ordered ZrIrAl1.5Ga0.5 in Cm, +3% (010) biaxial strain by PET-OMat-S (machine-learned potential) → E_strain 15.18 meV/atom, average in-plane stress (tensile positive) 4.220 GPa
Ba6SiGeO2 in I-42m, -1.5% uniaxial strain along [110] by PET-OMat-S (machine-learned potential) → E_strain 1.048 meV/atom, uniaxial normal stress (compression negative) -0.747 GPa
Zn3Be2S4Se in I-4m2 by SevenNet-l3i5+D3(BJ) (machine-learned potential) → C44 49.57 GPa, VRH Poisson's ratio 0.307, longitudinal wave speed cL in a polycrystal 5.740 km s⁻¹, isotropic aggregate VS 3.027 km s⁻¹, elastic Debye temperature θD 386.1 K
C10H10Cl4N2Pt in C2/m, at a pressure of 6 GPa by LDA → conduction-band effective mass 1.88 m₀
LiN3 in R-3m by MACE-MPA-0 (machine-learned potential) (remark: doubtful: the cell is unstable against strain in DFT) → G_VRH 18.26 GPa, isotropic Young's modulus in the Voigt–Reuss–Hill (VRH) scheme 46.51 GPa, C11 60.46 GPa, C12 18.68 GPa, C13 13.07 GPa, C33 104.0 GPa
Fe2P-type Pd2Ge by r2SCAN-L → electronic DOS in a window of about ±0.2 eV centered on the Fermi energy 0.259 states/eV per atom
1T-PdSe2 in P-3m1, -1.2% uniaxial strain along [0001] by HSE12s → atomic volume 20 Å³/atom; vs lab value: unstrained PdSe2 (Pbca): volume 21.20 Å³/atom (diffraction)
K3Na2AuO2Te in P-4m2, (001) plane strained biaxially by +2%, remaining dimensions unchanged by PBEsol (remark: doubtful) → conduction-band effective mass 1.12 m₀
PdCo2Sn4 in C2/m, -0.8% (100) biaxial strain by r2SCAN → atomic volume 18 Å³/atom
NiAs-type NbS in P63/mmc, -2.25% uniaxial strain along [11-20] by HSE06 → electronic DOS in a window of about ±0.2 eV centered on the Fermi energy 0.549 states/eV per atom, mean Fermi velocity ⟨vF⟩ 6.499 10⁵ m/s, E_strain 4.248 meV/atom, uniaxial normal stress (compression negative) -4.206 GPa
CsSbF4 in C2 by r2SCAN → E_f -2.8 eV per atom
Na2MnTeO6 in R3, collinear AFM, moments changing sign from one (10-10) plane to the next by r2SCAN → density 4.532 g/cm^3, average nearest-neighbor distance 1.984 angstrom
Hf3Ir2PdZnIn2 in Amm2 by OFR2 (remark: doubtful: it includes the strain energy of another functional's geometry) → E_f -0.7 eV per atom
TaWS2Se2 in P-3m1 by rVV10 → bulk modulus B0 54 GPa
IrGe in Pnma by HSE06 → elastic Debye temperature θD 273.9 K; vs lab value: Debye temperature 158 K (orthorhombic MnP-type, ceramic, calorimetric, low-temperature specific heat fit below 6 K)
FePtNi4 in C2/m by BEEF-vdW → electronic DOS in a window of about ±0.2 eV centered on the Fermi energy 0.810 states/eV per atom, degree of spin polarisation around EF -60.45 %, largest local magnetic moment (spin contribution) 2.853 Bohr magnetons
Fe2Au5Si in Pbam by PBEsol (remark: not the ground state) → E_f 0.2 eV per atom
Ag2TeCl6 in R3, R3 site ordering, fraction of unlike pairs = 33% by SCAN (remark: doubtful: it includes the strain energy of another functional's geometry) → E_f -0.6 eV per atom
LaY3Ag2 in P4/mmm, +3.6% uniaxial strain along [110] by BEEF-vdW → atomic volume 29 Å³/atom
Nb2Co5NiAl4 in I4/mmm by r2SCAN → atomic volume 12 Å³/atom
2H-YCuO2 in P63/mmc by LDA → conduction-band effective mass 0.69 m₀
Ru5Ge in Cmmm, applied [001]–[100] shear of +1.5% by optPBE-vdW → computed band-gap energy 0.0 eV
Nb3P4 in Immm by HSE06 → softest optical mode frequency at q = 0 (negative if unstable) -209.1 cm-1
MgCd2Te3 in Cc by LDA → computed lowest direct bandgap 1.098 eV
Mg2AlSbN4 in Pmn21, -1.5% uniaxial strain parallel to [001] by HSE06 → computed band-gap energy 3.1 eV
LiVSe2 in R3m by PET-OMAD-S (machine-learned potential) → softest optical mode frequency at q = 0 (negative if unstable) 153.1 cm-1
C10H2F2O2S2 in C2/c by HSE06+D3 → conduction-band effective mass 4.54 m₀
Pb3CdS2Se2 in R3m, -0.75% (11-20) biaxial strain by TASK → hole effective mass mh* harmonically averaged over directions 0.326 m₀
PdGeTe4 in P2/m by HSE06+D3(BJ) → computed band-gap energy 0.0 eV
Sr2Pd2Al in Fdd2 by PBEsol → electronic DOS in a window of about ±0.2 eV centered on the Fermi energy 0.536 states/eV per atom
Sc2S2Te in Immm by HSE06 → unit-cell edge length a 3.906 angstrom, lattice parameter b 5.091 angstrom, unit-cell parameter c 12.63 angstrom, density 3.723 g/cm^3, average nearest-neighbor distance 2.636 angstrom, shortest center-to-vertex distance in the Te coordination polyhedron 2.902 angstrom
Sc2V2O7 in C2/m, FM spin arrangement by SOGGA → E_f -2.9 eV per atom